Simulation summary

We ran HISS on the (100) surface of Zr2TiGa2 in P4/mbm (10.5 Å film) and found that its theoretical bandgap energy is 0.00 eV.
When the (1 0 0) Ni2Ge3O8 surface in C2/m (t_film = 9.4 Å) is calculated with DFT (r2SCAN), the magnetization M is 0.31 μ_B/atom.
When a neutral Cu interstitial in BaCuSnSb in P21/m (32-atom cell, from the pure elements) is calculated with hybrid DFT (HSE06) (remark: doubtful: it includes the strain energy of another functional's geometry), the formation energy E_f is 0.84 eV.
As measured, KI (Fm-3m) has a shear modulus of 5.97 GPa (rock salt, single crystal, 295 K, Hill average of single-crystal constants, ultrasonic pulse), a Young's modulus of 14 GPa, a C11 of 27.5 GPa (NaCl type, single crystal, 298 K), a C12 of 4.3 GPa (adiabatic), a C44 of 3.7 GPa (295 K) and a Poisson's ratio of 0.265 (298.15 K). When KI (potassium iodide) in Fm-3m is calculated with PET-OMAD-S (machine-learned potential), the Voigt–Reuss–Hill shear modulus is 5.42 GPa, the VRH Young's modulus is 14.16 GPa, the c11 is 27.90 GPa, the c12 is 4.41 GPa, the c44 is 3.03 GPa and the isotropic Poisson ratio (VRH) is 0.307.
We ran DFT (r2SCAN) on the (1 0 0) TiSiC2 surface in P-4m2 (t_film = 4.8 Å) and found that its theoretical bandgap energy is 0.00 eV.
When BeRbCl3 in Cmc21 is calculated with hybrid DFT (HSE06), the ΔH_f is -1.80 eV per atom.
We ran hybrid DFT (HSE06) on the (0 1 0) Mo2ZrB4 surface in Immm (t_film = 8.2 Å) (remark: doubtful: it includes the strain energy of another functional's geometry) and found that its E_surf is 3.75 J m⁻².
When Cu2NaN in P4/mmm is calculated with MACE-MPA-0 (machine-learned potential), the atomic volume is 17.0 A^3/atom.
When the (0 0 1) RhAsTe surface in P213 (t_film = 6.2 Å) is calculated with hybrid DFT (HSE06), the theoretical direct gap E_g,dir is 0.839 eV.
We ran DFT (r2SCAN) on barium substituting for rubidium in Sn2Hg2RbCs3 in Pm (1 out of 4) and found that its a is 6.879 angstrom, its cell parameter along the b axis is 7.006 angstrom, its c lattice constant is 7.825 angstrom, its average distance from the impurity site to the 15 nearest atoms is 4.331 angstrom and its volume change per atom is -1.900 %.
We ran N12 on As substituting for Sn in GeSi2C2Sn in P63mc (1 in 8) and found that its mean density of states in a window of roughly ±0.4 eV centred on E_F is 0.167 states/eV per atom.
When tantalum substituting for niobium in Cr3Nb2Si in P63/mmc (with 8.33% tantalum) is calculated with DFT (r2SCAN), the a is 4.831 angstrom, the c lattice constant is 8.119 angstrom, the average distance from the impurity site to the 16 nearest atoms is 2.886 angstrom and the volume change per atom is -0.059 %.
When MoWSe2Te2 in C2/m is calculated with HSE06+D3, the theoretical bandgap energy is 1.07 eV.
We ran PET-OMat-S (machine-learned potential) on the (0 1 0) cupric molybdate-III surface in P-1 (t_film = 14.5 Å) (remark: not the ground state) and found that its E_surf is 0.68 J m⁻².
When FeSi-type AlPt is calculated with HISS, the mean density of states in a window of roughly ±0.4 eV centred on E_F is 0.178 states/eV per atom.
We ran DFT (LDA) on the (1 1 0) Cu4As surface in I4/m (t_film = 4.1 Å) (remark: doubtful: it includes the strain energy of another functional's geometry) and found that its E_surf is 1.89 J m⁻².